First-principles data

Compound  Space group  System  Method  Remark  Result  observed
full-Heusler NbFe2Al  Fm-3m  +2% biaxial strain in the (110) plane, other dimensions held  LAK  -  calculated E_g (direct) 0.771 eV  -
Ge3Si2  C2/m, no. 12  -  r²SCAN  -  crystal density 4.208 g/cm3; mean nearest-neighbour (NN) spacing 2.391 Å; cell parameter a 13.06 Å; lattice constant b 3.944 Å; c lattice constant 9.646 Å; angle between the a and c axes of the conventional cell 119.5 °  -
O11SbScTi4  Cm, no. 8  -  HSE06  -  formation energy per atom -2.9 eV per atom  -
Hg2S3Se3Zn4  P3m1, no. 156  +2% uniaxial strain along [0001], other dimensions held  PET-OMAD-S (machine-learned potential)  without LO-TO splitting  highest optical phonon frequency at Γ 314 1/cm  -
IrMgPtSc  F-43m, no. 216  -  r2SCAN+rVV10  -  average Fermi velocity 4.676 10⁵ m/s; ħω_p (directional average) 3.501 eV; orientation-averaged ρλ product 27.23 10⁻¹⁶ Ω m²  -
CdMg2Se6Zn3  P1, no. 1  -  PET-OMat-S (machine-learned potential)  -  formation energy per atom -0.9 eV per atom  -
Al6Fe3HfTi2  Imm2, no. 44  on the lattice of HfTi2Ru3Al6  PET-OMat-S (machine-learned potential)  without LO-TO splitting  highest optical phonon frequency at Γ 368 1/cm  -
In2Ga2P3As  R3m  -  HISS  -  calculated electronic band gap 1.5 eV  -
Cl6Rb2Se  Fm-3m, no. 225  -  PBEsol  without LO-TO splitting  highest optical phonon frequency at Γ 283 1/cm  -
β-tellurium(VI) oxide  -  -  GW (G₀W₀@HSE06)  -  calculated electronic band gap 3.9 eV  band gap = 3.25 eV (VF3-type rhombohedral (phase I, beta-TeO3), powder)
hexagonal lanthanum(III) oxide  P-3m1, no. 164  +0.75% uniaxial strain along [1-100]  PBEsol  -  calculated electronic band gap 3.7 eV  unstrained La2O3 (hexagonal, P-3m1): band gap = 5.8 eV
LiLa2AuO2Se2  P-4m2  +2.4% biaxial strain in the (001) plane  PBEsol  -  calculated electronic band gap 1.2 eV  -